Calculated properties

| compound | space group | theory | remark | highest phonon wavenumber at q = 0 (without LO–TO splitting) [cm⁻¹] | measured |
|---|---|---|---|---|---|
| VMoTa2C4 | #166 | PET-OMAD-S (machine-learned potential) | without LO-TO splitting | 704 | - |
| neodymium manganite | #221 | MACE-MPA-0 (machine-learned potential) | not the ground state; without LO-TO splitting | 575 | NdMnO3 (Pnma): highest zone-centre phonon = 606.2 cm⁻¹ (polarized micro-Raman at room temperature) |